Computed values

crystal, space group, case, functional, remark, conduction band minimum below the vacuum level [eV], lab value
GaInTe₃(010), Cc, 6.4 Å thick film, DFT-HSE06, -, 4.4, -
TlKCl₄(001), I4₁/a, 3.8 Å thick film, DFT-PBEsol, -, 4.6, -
wolframite InTaO4, P2/c, "(001) surface, 10.3 Å film", HSEsol, -, 3.6, -
CdI2-type VBr₂, -, "2D form, number of layers: 1", LAK, not the ground state, 2.8, -
Hg₂CdSe₂Te(100), Cmc2₁, 19.8 Å thick film, DFT-HSE06, -, 4.6, -
La2OS2, -, "(010) film, about 8 Å thick (on the ordered crystal's own axes), with Te for the outermost S", DFT-r2SCAN, -, 3.5, -
NiK₂O₂, -, "(110)-oriented slab, slab thickness of about 11 Å", DFT-HSE06, -, 1.4, -
SnLiCsCl₆(112̄0), P312, 13.0 Å thick film, SCAN+rVV10, -, 4.7, -
SnMgK₂Te₄(100), I4̄2m, 4.3 Å thick film, DFT-HSE06, -, 3.5, -
AgLaCaTe₃(010), P2₁/m, 8.7 Å thick film, DFT-HSE06, -, 3.5, -
ordered AlP₀.₆As₀.₄(100), C2, 17.6 Å thick film, rSCAN, -, 4.7, -
CuNaBrI(112̄0), P3m1, 4.3 Å thick film, AM05, -, 1.8, -
Ca₂SiO₄(001), C2/c, 11.9 Å thick film, MVS, -, 1.8, -
cubic Li₂S(110), -, 4.0 Å thick film, HSE06@PBE, -, 1.6, -
NiVBaAs₂(100), I4̄m2, 7.9 Å thick film, DFT-HSE06, doubtful, 3.4, -
AlIn₄N₃P₂(112̄0), R3m, 3.7 Å thick film, r2SCAN+rVV10, -, 3.6, -
TaO₂(010), P2₁/c, 4.8 Å thick film, r2SCAN+D3(BJ)-ATM, -, 4.2, -
Mo₂HfO₈, -, "neutral molybdenum-site vacancy (VMo) in a sheet, periodic cell with 33 atoms", SCAN, doubtful, 7.2, -
Sn₂SrRb₂Se₄(010), C2/m, 8.4 Å thick film, DFT-HSE06, -, 2.5, -
CdS(100), P4₂/mnm, 10.6 Å thick film, DFT-HSE06, -, 4.0, "CdS (P63mc): electron affinity = 4.8 eV (single crystal, photoemission)"
CdCu₂SiS₄(100), I4̄2m, 5.4 Å thick film, DFT (LDA), -, 4.7, -
ordered Sn₀.₄Ge₀.₆S₀.₄Se₀.₆(010), Cm, 7.9 Å thick film, HSEsol, -, 3.8, -
BiSF, P3m1, "2D form, 3 layers thick", r2SCAN+D3(BJ), doubtful, 6.9, -
Hf₂CN₄(101̄1), P3̄m1, 11.3 Å thick film, DFT-r2SCAN, -, 2.7, -